Computed values

BiPS4 (P4/nbm)
functional: HSE06+D3
average volume per atom: 22.0 Å³/atom
measured: BiPS4 (Ibca): volume 24.13 Å³/atom (diffraction)

As3 Ga1 Rb1 Zn2 (P4_2/mmc, no. 131)
functional: r2SCAN+rVV10
calculated density: 5.03 g/cm^3
formation energy with respect to competing phases: 30 meV/atom
cohesive energy Ec: 2.76 eV/atom
total DOS at the Fermi energy: 0.20 per eV per atom

Cl1 Cu1 Ga2 Se3 (Cm, no. 8)
functional: r2SCAN+rVV10
calculated minimum direct band gap: 0.92 eV

C3 La2 Ni5 (P4/mbm, no. 127)
functional: DFT-r2SCAN
magnetic moment: 0.00 μB/atom

FeVWO7 (R3)
functional: r2SCAN+U
largest local moment: 4.01 Bohr magnetons
spontaneous magnetization: 0.00 T
min(E_non-FM) − EFM: -5 meV per magnetic atom

Cu2 S4 Tl1 V1 (P-42m, no. 111)
functional: DFT-r2SCAN
average volume per atom: 27.3 Å³/atom

Na1 Sb1 Se2 (P-1, no. 2)
functional: DD-r2SCANH with spin-orbit coupling
calculated band gap: 1.45 eV
measured: Na1 Sb1 Se2 (Fm-3m): band gap 1.3 eV (298 K, approximate)

Pt5Bi4Te2 (P-3m1)
functional: r2SCAN+rVV10
charge-current spin polarization Pj (majority spin positive): 0.0 %

Br1 Cl3 Pt2 (P1, no. 1)
functional: r2SCAN+D4
calculated density: 6.59 g/cm^3

(SO2)(Cl2) (P2/c)
functional: rev-vdW-DF2
calculated density: 2.04 g/cm^3
formation energy with respect to competing phases: 94 meV/atom

B2 Cl1 La1 O4 (P-1, no. 2)
functional: DFT-HSE06
calculated band gap: 6.66 eV

Au9 Ca2 Zn8 (R-3m, no. 166)
functional: DFT-r2SCAN
calculated band gap: 0.00 eV